compound, symmetry, system, method, remark, result, lab value
ordered Zr₀.₅Ti₀.₅O₂, No. 30, "neutral Zr_Ti, 24-atom cell, from the pure elements", PET-OMat-S (machine-learned potential), -, formation energy -1.05 eV, -
β-lithium aluminide, -, "Zn_Al, 12.5% Zn", PBE+D3, doubtful, density of states within about 0.4 eV of the Fermi energy 0.163 states/eV per atom, -
magnesia (110) surface, -, 6.0 Å film, r²SCAN, -, electron affinity χ 2.44 eV, "MgO (rocksalt, Fm-3m): electron affinity = 0.85 eV (300 K)"
aluminum gallium nitride (Al₅GaN₆), No. 157, -, SevenNet-l3i5 (machine-learned potential), -, single-crystal elastic constant C44 103.0 GPa; isotropic Poisson ratio (VRH) 0.257; empirical Vickers hardness estimate 16.80 GPa; isotropic aggregate V_P 9.592 km/s; v_t (polycrystal) 5.485 km/s; Debye temperature Θ_D from the average sound velocity 820.8 K, -
Cd4P6ICl, C2, -, r2SCAN+rVV10, doubtful: it includes the strain energy of another functional's geometry, ΔE_mix vs. C2/c Cd₂P₃Cl and C2/c Cd₂P₃I 4.726 meV/atom, -
bismuth niobate (010) surface, No. 13, 5.7 Å film, GGA-PBE, -, mean nearest-neighbour distance 1.959 Å; distance between the top and bottom atomic planes of the slab 4.701 Å; shortest interatomic distance d_min 1.807 Å, -
anatase (titania), -, "neutral V_O, 30-atom cell", GGA-PBEsol, -, average nearest-neighbor outward relaxation at the defect site 0.212 Å; largest displacement of a host atom 0.216 Å, -
CeFeCoP2, I-4m2, -, PET-OMat-S (machine-learned potential), -, single-crystal elastic constant C44 54.37 GPa; isotropic Poisson ratio (VRH) 0.286; isotropic aggregate V_P 5.131 km/s; v_t (polycrystal) 2.808 km/s; Debye temperature Θ_D from the average sound velocity 378.6 K, -
niobium tungsten boride (NbWB₂), No. 38, "(010)-oriented surface, 4.8 Å film", GGA-PBE, -, WF 4.24 eV, -
A15 Nb3Ge, Pm-3n, "neutral H interstitial, 32-atom cell", WC, doubtful, density of states within about 0.4 eV of the Fermi energy 0.939 states/eV per atom, -
beta-GaSe, P63/mmc, "sheet, 2 layers", HSE06@PBE, -, calculated direct band gap 2.314 eV, "bulk GaSe (P63/mmc): smallest direct gap = 1.97 eV (powder, diffuse reflectance)"
ZrO2, P42/nmc, "(100) surface, 3.6 Å film", GLLB-SC, -, calculated bandgap energy 6.49 eV, "bulk ZrO2 (tetragonal, P42/nmc): band gap = 5.8 eV"
Ga₄Al₂Sb₃As₃, No. 8, -, GGA-PBEsol, -, unit cell dimension a 7.241 Å; b lattice parameter 12.54 Å; lattice constant c 7.248 Å; ρ 4.938 g/cm^3; mean nearest-neighbour distance 2.508 Å; lattice angle β of the conventional cell 109.4 degrees, -
ordered Cd₀.₅Zn₀.₅Se₀.₂₅Te₀.₇₅, No. 160, -, GGA-PBE, -, unit cell dimension a 4.448 Å; lattice constant c 43.71 Å, -
tellurium (001) surface, No. 221, 16.0 Å film, GGA-PBEsol, doubtful: it includes the strain energy of another functional's geometry, surface energy σ 0.32 J/m², -
ordered SnS₀.₅SeTe₀.₅, No. 6, -, r2SCAN+D3(BJ), -, formation enthalpy -0.38 eV/atom, -